DFT results

| Crystal | Space group | System | measured | Theory | Remark | Result |
|---|---|---|---|---|---|---|
| RhRb3ClF5 | Cm | - | - | DFT-r2SCAN | doubtful | CBM effective mass 4.91 m_e |
| orthorhombic perovskite GaLaO3 | - | - | volume 11.74 Å³/atom (diffraction) | DFT-PBEsol | - | volume 11.7 Å³/atom |
| AuCsSe3 | C2/c | - | volume 31.67 Å³/atom (diffraction) | r²SCAN+rVV10 | - | volume 31.0 Å³/atom |
| ordered Hf0.5Ti0.5Ir2Zn | P4/mmm | Ti-site Zr, on 1 of 4 sublattice sites | - | DFT-HSE06 | doubtful | average DOS within approximately ±0.4 eV of the Fermi level 0.096 states/eV per atom |
| SnHgAg2S2Se2 | P1 | - | - | PET-MAD-S 1.6 (machine-learned potential) | - | volume 26.3 Å³/atom |
| CuNi (001) surface | C2/m | thickness t = 17.0 Å | - | DFT-r2SCAN | doubtful | work function 4.53 eV |
| USiS | P4/nmm | - | - | DFT (LDA) | - | magnetic moment per atom 0.53 Bohr magnetons per atom |
| V2CaO6 (001) surface | C2/c | thickness t = 8.3 Å | - | HISS | - | calculated minimum direct band gap 5.013 eV |
| CaCu2Zn2 | I4/mmm | Ag substituting for Zn, 1 in 10 | - | DFT-HSE06 | - | energy of substitution 0.21 eV |
| GaYI4 | C2/m | sheet, 2-layer slab | - | TASK | doubtful: the result may have an error that comes from the set-up or the analysis | CBM effective mass 0.79 m_e |
| Ti6In2N | P4/mmm | Sn substituting for Ti (14-fold site), 8.33% Sn | - | r²SCAN+SOC | - | average DOS within approximately ±0.4 eV of the Fermi level 1.081 states/eV per atom |
| AgNCO | P21/m | Ag-site Mn, on 1 of 8 sublattice sites | - | r²SCAN+D3(BJ) | - | unit cell dimension a 3.342 Å; unit-cell parameter b 6.035 Å; lattice constant c 5.658 Å; average of the 2 shortest interatomic distances from the doping site 1.962 Å; change in cell volume per atom -0.626 % |
| B2 RuV | Pm-3m | vanadium-site Cu, x_Cu = 25% | - | WC | - | average DOS within approximately ±0.4 eV of the Fermi level 0.988 states/eV per atom |
| Pd14NbSc | P4/mmm | neutral Pd vacancy (site 4 of 5), 32-atom cell, chemical potentials of the pure elements | - | DFT-PBEsol | - | energy of formation 1.72 eV |
| Ni2Si | Fm-3m | - | - | r²SCAN+rVV10 | - | average DOS within approximately ±0.2 eV of the Fermi level 0.670 states/eV per atom; average band velocity magnitude at E_F 4.415 10⁵ m/s |
| GaSBr | Pmn21 | - | - | rVV10 | - | G_VRH 14.25 GPa; E_Hill 35.50 GPa; Poisson's ratio from the Hill-averaged bulk and shear moduli 0.246 |
| Co2Ag3Cu | P3m1 | (11-20) surface, 5.4 Å film | - | DFT-r2SCAN | - | magnetic moment per atom 0.64 Bohr magnetons per atom |
| Hf3N4 | C2/m | Lu substituting for Hf (site 2 of 2), 1 in 12 | - | DFT-r2SCAN | - | unit cell dimension a 10.59 Å; unit-cell parameter b 3.214 Å; lattice constant c 5.663 Å; average of the 6 shortest interatomic distances from the doping site 2.280 Å; change in cell volume per atom 0.896 % |
| tetragonal antiperovskite Li2HOCl | - | neutral H vacancy, 40-site supercell | - | rVV10 | - | total spin moment per cell 1 μB; maximum spin magnetic moment on a single atom 0.771 μB |
| Mg2Pd5Au5 | C2/m | - | - | DFT-PBEsol | - | formation energy per atom -0.39 eV atom⁻¹ |
| M-TaYO4 | C2/c | Ta-site Pd, on 1 of 4 sublattice sites | - | PBEsol+DMFT | - | largest screened d-shell local moment in the paramagnetic phase 0.389 μB; largest instantaneous d-shell moment m_inst 1.256 μB |
| L12 PdCu3 | Pm-3m | Lu substituting for Pd, 1 in 8 | - | DFT-HSE06 | - | energy of substitution 0.70 eV |
| LiIn2BiSeS | Imm2 | - | - | PET-OMAD-S (machine-learned potential) | - | Debye temperature from elastic wave velocities 158.7 K |
| CdK2SiTe4 | I-42m | - | - | PET-OMAD-S (machine-learned potential) | - | elastic stiffness constant C44 6.71 GPa; Poisson's ratio from the Hill-averaged bulk and shear moduli 0.278; polycrystalline longitudinal sound velocity 2.587 km/s; transverse sound velocity v_t of the polycrystalline aggregate 1.435 km/s; Debye temperature from elastic wave velocities 150.1 K |
| ZnCu2Zr (110) surface | Fm-3m | thickness t = 10.8 Å | - | WC | - | average DOS within approximately ±0.2 eV of the Fermi level 0.474 states/eV per atom |
| Ir2Sr2Si (100) surface | C2/c | thickness t = 9.6 Å | - | DFT (LDA) | - | average DOS within approximately ±0.2 eV of the Fermi level 0.753 states/eV per atom |
| ordered ScSe0.8S0.2 | I4/m | Se-site Cl, on 1 of 12 sublattice sites | - | DFT-r2SCAN | - | unit cell dimension a 8.581 Å; lattice constant c 5.396 Å; average of the 6 shortest interatomic distances from the doping site 2.879 Å; change in cell volume per atom -0.200 % |
| Zr6GaAl | P-6m2 | neutral Zr vacancy (site 2 of 2), 24-atom cell | - | DFT-PBEsol | - | average DOS within approximately ±0.4 eV of the Fermi level 0.952 states/eV per atom |
| Ti5SiO12 | P1 | - | - | DFT-PBEsol | doubtful | harmonic mean of the directional hole effective masses 2.511 m_e |
| CoPSe (100) surface | P21/c | thickness t = 11.1 Å | - | DFT-HSE06 | - | IP 5.30 eV |
| KAg3F6 | Cmmm | - | - | DFT-r2SCAN | - | mass density 4.830 g/cm³; mean nearest-neighbour distance 2.173 Å; unit cell dimension a 7.870 Å; unit-cell parameter b 11.60 Å; average bond length from F to its 2 closest atoms 2.198 Å |
| RbCN5O2 | P1 | N-site Si (site 4 of 5), on 1 of 20 sublattice sites | - | DFT (LDA) | doubtful: it includes the strain energy of another functional's geometry | energy of substitution -1.44 eV |